ClEr3O4 in Cmcm, #63
functional: r²SCAN
high-frequency dielectric constant ε∞: 3.58
wavenumber of the lowest optical phonon at the Γ point: 44 1/cm
highest phonon frequency at Γ with the non-analytical term correction: 660 1/cm

wurtzite-stannite Cu2MgSe4Si
functional: AMSET without the carriers' screening of phonons (r2SCAN's bands fitted to HSE06's, with spin-orbit coupling)
AMSET hole drift mobility at T = 900 K: 8 cm2/V·s
peak thermoelectric power factor (PF) for holes calculated with AMSET at 900 K: 11.7 μW/(cm K²)
thermoelectric power from AMSET for 10¹⁹ holes/cm³ at 900 K: 479 uV/K
p-type zT_max at 900 K for an assumed κ_lat: 0.66
μh (AMSET, 900 K, second-best axis): 5 cm2/V·s
polar optical phonon scattering rate of holes in the pure crystal at 900 K: 179.5 per ps

CuGaSeTe in Pmm2, #25
functional: r²SCAN
net magnetization: 0.00 μB per atom

YMoO3 in Pnma
functional: r²SCAN
theoretical Eg (direct): 1.50 eV
theoretical band gap including spin-orbit coupling: 1.50 eV

DyCuGe in P63mc
functional: r²SCAN
bulk modulus B0: 92 GPa

MgHgSnSiP4 in I-4
functional: r2SCANh, of the electrons alone, at long wavelengths
Δn: 0.065
optical index n: 3.070

Na5AsS4Br2 in Amm2, (100) surface
functional: r2SCAN+rVV10
remark: perhaps lowered by a distortion
E_surf: 0.33 J m-2

Al2VZn in P4/mmm, #123
functional: r²SCAN
volume: 14.4 Å³ per atom

AlMn6Si in P4/mmm, #123
functional: r²SCAN
width of the photon-energy interval showing hyperbolic behaviour: 0.00 eV
metric chroma (C*): 2
lightness L*: 77
a* value: 0.00
yellowness (b*): 2
lowest principal plasma energy: 3.18 eV

PbNbO3 in Imma, (130) surface
functional: r²SCAN
E_surf: 0.49 J m-2

K2TlGdI6 in R3
functional: r2SCAN+rVV10, with HSE06's ε∞
highest piezoelectric coupling k² for thickness-longitudinal vibration: 0.6 %
maximum energy harvesting figure of merit e31,f²/ε: 0.2 GPa

Sb2Sc3Se in P-3m1, #164
functional: r²SCAN
volume: 23.7 Å³ per atom

MgZnPtO4 in Imma, temperature: 300
functional: HSE
lattice thermal conductivity along the most conductive direction at room temperature from the Boltzmann transport equation with HSE06: 49.70 W m-1 K-1
mean lattice contribution to the thermal conductivity at room temperature with all elements monoisotopic (Boltzmann equation, HSE06): 34.64 W m-1 K-1
4ph share of the total scattering rate of heat-carrying phonons at room temperature (HSE06 phonon BTE): 5.0 %
Λ50 at room temperature (phonon BTE, HSE06): 186.9 nm
phonon thermal conductivity along a at room temperature from the BTE with HSE06 force constants: 25.04 W m-1 K-1
b-axis lattice thermal conductivity at room temperature (HSE06, phonon BTE): 49.70 W m-1 K-1

Al3N5Sr3 in P-1, #2, temperature: 300, mass of: Al, mass: 142.4
functional: Boltzmann equation in r2SCAN, with Al's mass set to 142.4
share of κ_lat due to interband phonon tunnelling at room temperature (r2SCAN, Boltzmann equation, mass substitution on one element): 5.40 %
Γ_4ph/Γ_total of heat-carrying phonons at room temperature (r2SCAN, BTE, mass of one element changed): 5.1 %
mean free path above which phonons carry half of the heat at room temperature (Boltzmann transport equation, r²SCAN, altered mass for one element): 84.0 nm
κL along a at room temperature (BTE, r2SCAN, one element's mass modified): 6.16 W m-1 K-1
b-direction κph at room temperature from the Peierls–Boltzmann equation at the r²SCAN level, with one element assigned a different atomic mass: 5.10 W m-1 K-1
c-axis lattice thermal conductivity at room temperature from the Boltzmann transport equation in r2SCAN with the atomic mass of one element altered: 6.18 W m-1 K-1

Pb3SnTe4 in P4/mmm, #123
functional: r2SCAN, of the electrons alone, at long wavelengths
Δn: 0.054
optical index n: 5.314

BaYZn3GaO7 in P63mc
functional: r2SCAN, of the electrons alone, at long wavelengths
Δn: 0.001
optical index n: 1.943

D019 Fe3Sn in P63/mmc
functional: r²SCAN
net magnetization: 2.00 μB per atom
measured: saturation moment per atom 1.7 μB (single crystal, 2 K, SQUID magnetometry)

Ca2O3V in P-3m1, #164, (10-12) surface plane
functional: r²SCAN
ionization potential (IP): 1.54 eV

Ca3Hg in Pnma, #62
functional: r²SCAN
volume: 35.1 Å³ per atom

CdMg2S5Zn2 in Imm2, #44
functional: r2SCAN+rVV10
volume: 21.6 Å³ per atom

Al10GeMgN12 in P-42m, #111
functional: fully quasi-harmonic phonons in HSE06 (with r2SCAN's k-mesh correction)
full-QHA orientation-averaged linear expansion coefficient αL at room temperature with the HSE06 hybrid functional: 3.3 ×10⁻⁶ K⁻¹

BiIn2O5 in C2/c, #15
functional: r²SCAN
theoretical band-gap energy: 0.00 eV

BiTe2Th3 in P4/mmm, #123
functional: r2SCAN+rVV10
volume: 29.0 Å³ per atom

AlGaMg in Pnma, #62, (210) surface plane
functional: r²SCAN
E_surf: 0.71 J m-2

Sr4Bi2O in I4mm, temperature: 300
functional: Boltzmann equation in the hybrid HSE06
average fractional linewidth Γ/ω at room temperature from the HSE06 phonon BTE: 8.16 %

C40 Si2Ta in P6422, #181
functional: r²SCAN
vF (rms): 4.91 10⁵ m/s
unscreened plasma frequency along a: 3.34 eV
b-axis plasma frequency: 3.34 eV
intraband plasma frequency for c-axis polarisation: 4.20 eV

Ca3O6U in R-3, #148
functional: r2SCAN+rVV10
volume: 15.1 Å³ per atom
measured: Ca3O6U (P21): volume 14.16 Å³/atom (diffraction)

GaAlSb2 in R3m
functional: HSE
ΔHf: -0.27 eV atom⁻¹

Ca3MnNiO6 in R-3c, #167
functional: r²SCAN
net magnetization: 0.00 μB per atom

AlCl4Ga in P21/c, #14
functional: G₀W₀@r2SCAN (with r2SCAN's spin-orbit coupling added)
theoretical direct QP gap (G₀W₀+SOC): 7.45 eV
theoretical G0W0+SOC direct–fundamental gap difference: 0.05 eV

CsCl-type AgSc, (211) surface plane
functional: r²SCAN
work function Φ: 3.43 eV

Ba3O8V2 in R-3m, #166
functional: r²SCAN
electronic contribution to the dielectric constant from r2SCAN: 3.68